Within DFT (LDA), TaNbRu6 (space group P4/mmm) (-1.6% biaxial strain in the (001) plane) is found to have a volume of 13.8 Å3/atom. Within RPBE, B2 RuAl (under an applied pressure of 7.5 GPa) is found to have a volume of 13.3 Å3/atom. Experimentally, RuAl (Pm-3m) at ambient pressure has a volume of 13.39 Å³/atom (diffraction). Within DFT-PBEsol, Ga4 La1 Pt4 Y1 (space group P4mm) (under an applied pressure of 12 GPa) is found to have a volume of 17.2 Å3/atom. Within PET-OMat-S (machine-learned potential), L12 TiCo3 (space group Pm-3m) is found to have a volume of 11.4 Å3/atom. When it is measured, the volume is 11.80 Å³/atom (diffraction). anatase-type ZrO2 (+0.5% [001] uniaxial strain) was studied in DFT-PBEsol, where its volume equals 14.2 Å3/atom. Measurements on unstrained ZrO2 (P21/c) find a volume of 11.74 Å³/atom (diffraction). Within SevenNet-0 (machine-learned potential), H1 I1 Na1 Rb1 (space group P4mm) (+2% [001] uniaxial strain) is found to have a volume of 35.9 Å3/atom. Within DFT-PBEsol, Ge2 Ir1 Mo1 (space group P2_1) ((001) plane strained biaxially by -1.6%) is found to have a volume of 14.8 Å3/atom. Within DFT-PBEsol, Co2Pt3Si10 (space group I4/mmm) (at 3 GPa) is found to have a volume of 14.2 Å3/atom.